Ni3Ir2 (space group R-3m)
functional: r2SCAN meta-GGA
K_0: 261 GPa

pseudobrookite CoTi2O5
functional: r2SCAN+U
K_0: 188 GPa

Sc2WC2 (space group C2/c)
functional: r2SCAN meta-GGA
K_0: 158 GPa

Ce3OsSi (space group Fmmm)
functional: r2SCAN meta-GGA
K_0: 84 GPa

Ti4GaC2 (space group Cmcm)
functional: r2SCAN meta-GGA
K_0: 179 GPa

CaWO4 (space group I41/a)
functional: r2SCAN+U
K_0: 85 GPa
expt.: bulk modulus = 74 GPa (scheelite, powder, ADXRD in diamond-anvil cell)

Fe2P2O7 (space group P-1)
functional: r2SCAN+U
K_0: 110 GPa

Ti3W2MoB4 (space group Amm2)
functional: r2SCAN meta-GGA
K_0: 267 GPa

Ba2SrIr (space group Immm)
functional: r2SCAN meta-GGA
K_0: 14 GPa

Fe6GeB2 (space group C2/m)
functional: r2SCAN meta-GGA
K_0: 180 GPa

Ta3MnB3 (space group Cmcm)
functional: r2SCAN meta-GGA
K_0: 275 GPa

blossite (Cu2V2O7)
functional: r2SCAN meta-GGA
K_0: 81 GPa
expt.: Cu2V2O7 (phase not stated): bulk modulus = 64 GPa

Sr2CuTeO6 (space group I4/m)
functional: r2SCAN+U+rVV10
K_0: 140 GPa

Cu2InBS4 (space group I-4)
functional: r2SCAN meta-GGA
K_0: 92 GPa

Ba5V5O14 (space group P-3m1)
functional: r2SCAN meta-GGA
K_0: 102 GPa

PbO (space group P4/nmm)
functional: r2SCAN meta-GGA
K_0: 24 GPa
expt.: bulk modulus = 23.1 GPa (powder, high-pressure X-ray diffraction)